Computed values

Task: estimate the hybrid DFT (HSE06) result for BaCaZr2O6 (space group P4/mmm).
Answer: computed E_gap 4.79 eV

Task: estimate the PET-MAD-S 1.6 (machine-learned potential) result for Cu2CdHfSe2Te2 (space group Fmm2).
Answer: bulk modulus B0 56 GPa

Q: What does DFT (PBEsol) give for Li2WF6 (space group P-31m) (P-31m site ordering, fraction of unlike pairs = 67%)?
A: The atomic volume is 10.6 Å3/atom.

Task: estimate the WC result for CoAg (space group P4/nmm).
Answer: net magnetic moment μ 0.82 Bohr magnetons per atom

Task: estimate the DFT (r2SCAN) result for Nb3W4Mo (space group P4/mmm) (uniaxially strained by -1% along [110]).
Answer: atomic volume 16.5 Å3/atom

Q: What does TPSS give for WO2 (space group Pbca)?
A: The reflectance at 589 nm is 30.26 %, the n(589 nm) is 2.881, the extinction coefficient κ (λ = 589 nm) is 1.210, the n(193 nm) is 1.693 and the extinction coefficient κ (λ = 193 nm) is 0.952.

Task: estimate the r2SCAN+D3(BJ) result for CH4N2Te (space group P21/c).
Answer: Hill shear modulus 4.70 GPa, aggregate Young's modulus Y (VRH) 12.50 GPa and ν_VRH 0.329

Q: What does DFT (PBEsol) give for MgMoF6 (space group Fm-3m)?
A: The atomic volume is 15.1 Å3/atom.

Task: estimate the PET-OMat-S (machine-learned potential) result for Ga7P4Sb3 (space group R3m).
Answer: enthalpy of formation -0.22 eV atom⁻¹

Task: estimate the SevenNet-l3i5 (machine-learned potential) result for SrIn2SnO6 (space group R-3) (+1% biaxial strain in the (0001) plane, other dimensions held).
Answer: strain energy 2.743 meV/atom and ⟨σ∥⟩ (tension positive) 2.661 GPa

Task: estimate the HISS result for C20H8Cl4N2 (space group P21/c) (at 4 GPa).
Answer: computed E_gap 0.76 eV

Task: estimate the rVV10 result for C28H22O2S4 (space group P21/c) (at 0.5 GPa) (remark: doubtful: two programs disagree under rVV10).
Answer: effective mass of electrons 2.57 m_0

Q: What does DFT (r2SCAN) give for HfFe4Al8 (space group I4/mmm) (at 10 GPa)?
A: The net magnetic moment μ is 0.43 Bohr magnetons per atom.

Task: estimate the HSE12 result for ordered HgSe0.75S0.25 (space group Cc).
Answer: onset of the high-absorption region (α ≥ 10/μm) 3.063 eV, n(589 nm) 2.998, extinction coefficient κ (λ = 589 nm) 0.000, n(193 nm) 1.723 and extinction coefficient κ (λ = 193 nm) 2.322

Q: What does DFT (PBEsol) give for Cd2CrAl3O8 (space group R-3m)?
A: The atomic volume is 10.7 Å3/atom.

Task: estimate the rVV10 result for C3H5N3O4 (space group Cc) (at 1.5 GPa).
Answer: atomic volume 8.7 Å3/atom
Measurements on C3H5N3O4 (Cc) at ambient pressure find a volume of 9.47 Å³/atom (173 K, diffraction).